DFT results

* skutterudite CeOs₄P₁₂: r2SCAN+rVV10 mean atomic volume 15 Å³/atom
* DyPdTl in P-62m, No. 189: DFT-PBE formation energy per atom -0.7 eV/atom
* U in Cmcm: DFT (r2SCAN) density 20.17 g/cm^3, formation energy ΔE_cp relative to the most competing phases 0 meV atom⁻¹, cohesive energy E_c 5.46 eV/atom, total density of states (TDOS) at E_F 1.90 per eV per atom; vs experimental value: density 19.04 g/cm³ (α, orthorhombic, 298 K, calculated density), cohesive energy 536 kJ/mol (atomisation enthalpy)
* Ba2NdFeO5 in Ima2: r2SCAN+U (remark: 4f levels left out) calculated VBM–CBM gap 2.9 eV
* TlC₄N₃ in P-1, No. 2: DFT (r2SCAN) net magnetization 0.0 μB per atom
* Mn₃Ge₂Sb in Cmcm, No. 63: DFT (r2SCAN) highest magnetic moment on any atom 3.49 μ_B, saturation magnetic polarisation J_s 1.05 T, absolute value of the spin polarization at E_F 11 %, energy advantage of parallel spin alignment over the best alternative arrangement 23 meV per magnetic atom
* BiTeBr in P3m1: HSE06+D3 calculated minimum direct band gap 1.59 eV, calculated E_g (with SOC) 0.49 eV, density 7.00 g/cm^3, formation energy ΔE_cp relative to the most competing phases -22 meV atom⁻¹; vs experimental value: smallest direct gap 0.5 eV (295 K, absorption edge), band gap 0.6 eV (polar trigonal layered, optical spectroscopy), density 6.65 g/cm³
* RbK₃Pt₂Te₄ in Pmm2, No. 25: an optimally tuned hybrid with spin-orbit coupling calculated VBM–CBM gap 1.8 eV
* MgMn₂ReO₆ in R3, No. 146: PBE+U net magnetization 0.1 μB per atom
* Rb₂HgS₂ in I4/mmm, No. 139: DFT (r2SCAN) mean atomic volume 38 Å³/atom
* Rb2CuGaI6 in P1: r2SCAN+rVV10 density 4.31 g/cm^3, formation energy ΔE_cp relative to the most competing phases 53 meV atom⁻¹, cohesive energy E_c 2.66 eV/atom
* Na6TiI8 in Fm-3m: DFT (r2SCAN) formation energy per atom -1.4 eV/atom
* Ti₂CO in P6₃/mmc, No. 194: DFT (r2SCAN) net magnetization 0.0 μB per atom
* CaCu5-type LaCo₅ in P6/mmm, No. 191: DFT-PBE highest magnetic moment on any atom 1.56 μ_B, saturation magnetic polarisation J_s 0.93 T, absolute value of the spin polarization at E_F 81 %, energy advantage of parallel spin alignment over the best alternative arrangement 69 meV per magnetic atom; vs experimental value: ordered moment 1.76 μB (for Co, 293 K, time-of-flight neutron powder diffraction), saturation magnetisation 0.911 T
* NbMnP in P-62m, No. 189: DFT (r2SCAN) net magnetization μ₀M with unconstrained spin directions 0.00 T, energy of the FM state above the lowest magnetic order (collinear or noncollinear) 223 meV per magnetic atom
* EuRh₂Cd₂ in I4/mmm, No. 139: DFT (r2SCAN) mean atomic volume 21 Å³/atom
* CsGdPt₆Be₂ in P6/mmm, No. 191: DFT (r2SCAN) highest magnetic moment on any atom 7.02 μ_B, saturation magnetic polarisation J_s 0.37 T, absolute value of the spin polarization at E_F 9 %, energy advantage of parallel spin alignment over the best alternative arrangement 1 meV per magnetic atom
* Tl₃W₂Cl₉ in R3m, No. 160: r2SCAN+rVV10 net magnetization 0.0 μB per atom
* TaCo₂B in P2₁/c, No. 14: DFT (r2SCAN) density 12.04 g/cm^3, formation energy ΔE_cp relative to the most competing phases 27 meV atom⁻¹, cohesive energy E_c 6.33 eV/atom, total density of states (TDOS) at E_F 0.34 per eV per atom
* matlockite-type BaClF: hybrid DFT (HSE06) net magnetization 0.0 μB per atom
* Li₇W₄N₈ in R-3m, No. 166: DFT (r2SCAN) density 8.79 g/cm^3, cohesive energy E_c 5.07 eV/atom, total density of states (TDOS) at E_F 0.07 per eV per atom
* Cs₂HgI₄ in P2₁/m, No. 11: r2SCAN+rVV10 mean atomic volume 47 Å³/atom; vs experimental value: Cs2HgI4 (P21): volume 50.80 Å³/atom (diffraction)
* SiO2N in R3: DFT (r2SCAN) net magnetization 0.0 μB per atom
* Na₂SrTa₂O₇ in I4/mmm, No. 139: hybrid DFT (HSE06) calculated minimum direct band gap 4.30 eV